Simulation summary

## MnFe2Co (R-3m)
DFT-PBE results
remark: doubtful
formation energy: 0.1 eV per atom

## tetragonal PbTiO3 (P4mm)
DFT-PBE results
volume per atom: 14 Å3/atom
lab value: volume 12.62 Å³/atom (298 K, diffraction)

## HfGeO4 (P21212)
DFT-PBEsol results
average electron effective mass: 0.44 mₑ

## In2SeS (Pmn21)
PBE+D3(BJ) results
calculated energy gap: 1.2 eV

## Mg2ZnO3 (P-3m1), -0.8% uniaxial strain along [0001]
DFT-PBEsol results
lowest Γ-point phonon frequency excluding acoustic modes (imaginary reported as negative): 141.4 1/cm
average high-frequency dielectric constant: 3.789
n_avg (long-wavelength limit, mean over directions): 1.946
Δn (ne − no): -0.026

## Janus SnSSe (P3m1), +1.6% biaxial strain in the (0001) plane, other dimensions held
HSE06@PBE results
calculated Eg (direct): 1.664 eV

## GaSb, two-dimensional structure
PET-OMAD-S (machine-learned potential) results
remark: without LO-TO splitting
highest Γ-point phonon frequency: 251 1/cm

## ordered ZnTe0.75Se0.25 (P-43m)
LDA+U results
average electron effective mass: 0.09 mₑ

## wurtzite InP
DFT-PBE results
modulus of rigidity (Hill average): 31.03 GPa
aggregate Young's modulus Y (VRH): 79.29 GPa
stiffness matrix element C11: 104.4 GPa
stiffness matrix element C12: 42.32 GPa
stiffness matrix element C13: 30.44 GPa
lab value: InP (F-43m): shear modulus 34 GPa, Young's modulus 89 GPa

## As2S3 (C2/m)
PBE+D3(BJ) results
calculated Eg (direct): 0.990 eV
lab value: As2S3 (phase not stated): smallest direct gap 2.9 eV (single crystal, optical absorption and reflectivity)

## VGe2Sb (R3m), +0.8% biaxial strain in the (0001) plane
PET-OMAD-S (machine-learned potential) results
volume per atom: 19 Å3/atom

## SnSi2Ge3 (Imm2)
DFT-PBE results
lowest Γ-point phonon frequency excluding acoustic modes (imaginary reported as negative): 64.35 1/cm

## 21R-SiC (R3m)
GFN1-xTB (tight binding) results
volume per atom: 11 Å3/atom
lab value: SiC (P3m1): volume 10.35 Å³/atom (diffraction)

## Mn3Pt (P-4m2)
DFT (r2SCAN) results
average DOS within approximately ±0.4 eV of the Fermi level: 0.545 states/eV per atom
largest atomic spin magnetic moment: 3.775 μ_B
lab value: Mn3Pt (cubic, Pm-3m): ordered moment 3 μB (for Mn, 77 K)

## RuCoAl2 (P4/mmm)
DFT-PBEsol results
formation energy: -0.6 eV per atom

## Mn2OSe (R-3m)
DFT (r2SCAN) results
net spin moment: 2.3 Bohr magnetons per atom

## ordered Hf0.5Ti0.5B (Pmc21), -2% uniaxial strain along [100]
rSCAN results
average DOS within approximately ±0.2 eV of the Fermi level: 0.449 states/eV per atom

## Cu2ZnSnSe4 (I-42m), -0.8% biaxial strain in the (001) plane
DFT-PBEsol results
strain-induced change in total energy: 0.703 meV atom⁻¹
average in-plane normal stress (+ tensile, − compressive): -0.579 GPa

## WSiC2 (P-4m2)
SevenNet-0 (machine-learned potential) results
lowest Γ-point phonon frequency excluding acoustic modes (imaginary reported as negative): 152.1 1/cm

## CGeSi4 (Imm2)
DFT (r2SCAN) results
remark: doubtful
average DOS within approximately ±0.2 eV of the Fermi level: 0.047 states/eV per atom

## HfWO5 (Pmc21)
LAK results
remark: doubtful
average electron effective mass: 1.05 mₑ

## ordered MgS0.5Se0.5 (R3m)
DFT (r2SCAN) results
remark: without LO-TO splitting
highest Γ-point phonon frequency: 392 1/cm

## Ag5PS4I2 (Amm2)
PET-OMat-S (machine-learned potential) results
lowest Γ-point phonon frequency excluding acoustic modes (imaginary reported as negative): 10.01 1/cm

## CuAg (Pm-3m)
DFT-PBEsol results
formation energy: 0.1 eV per atom